Simulation summary

We ran PBE on Ta2MoCo (Fm-3m) and found that its incompressibility is 218 GPa.

We ran rigid-ion Morse (force field) on a (001) slab of karrooite (magnesium dititanate) (14.8 Å film) and found that its specific surface energy is 1.41 J/m².

When V_{Zn}^0 (site 1 of 4) in monoclinic ordered Cd0.2Zn0.8S (Cm, monoclinic) (30-atom cell) is calculated with PBE (remark: doubtful: the moment doesn't fit the electron count, so bands are partly filled on this k-mesh), the net spin magnetisation per cell is 0.862 Bohr magnetons and the largest local magnetic moment (spin contribution) is 0.094 Bohr magnetons.

We ran PBE on orthorhombic ordered W0.5Mo0.5Si2 (Cmme, orthorhombic) and found that its length of lattice vector a is 4.559 Å, its b-axis length is 7.869 Å, its c-axis lattice parameter is 9.122 Å, its calculated density is 7.960 g/cm^3, its average nearest-neighbor distance is 2.605 Å and its minimum distance between any two atoms is 2.595 Å.

As measured, ZnO (P63mc) has a volume of 11.90 Å³/atom (298 K, diffraction). We ran LDA on body-centered tetragonal zinc oxide and found that its average volume per atom is 11.9 A^3/atom.

When V_{S}^0 in orthorhombic magnesium sulfate (MgSO4) (Cmcm, orthorhombic) (36-atom cell, from the pure elements) is calculated with MACE-MPA-0 (machine-learned potential), the defect formation enthalpy ΔH_f is 9.13 eV.

In the lab, Ag (P63/mmc) shows a = 2.93, c = 4.79 Å (diffraction). In the lab, Ag (Fm-3m) shows a density of 10.5 g/cm³ (pure). We ran PBEsol on hcp silver and found that its length of lattice vector a is 2.849 Å, its c-axis lattice parameter is 4.736 Å, its calculated density is 10.76 g/cm^3, its average nearest-neighbor distance is 2.849 Å and its minimum distance between any two atoms is 2.849 Å.

In the lab, HfN (Fm-3m) shows a shear modulus of 202 GPa (cubic), a Young's modulus of 411 GPa (rock salt), a C11 of 679 GPa (295 K, neutron scattering), a C12 of 119 GPa (295 K, neutron scattering) and a C44 of 150 GPa (295 K, neutron scattering). When δ-hafnium nitride is calculated with r²SCAN, the electronic density of states near the Fermi level (within about 0.4 eV) is 0.301 states/eV per atom, the G_Hill is 165.2 GPa, the polycrystalline Young's modulus (Hill) is 415.0 GPa, the C11 is 609.6 GPa, the C12 is 120.5 GPa and the C44 is 126.5 GPa.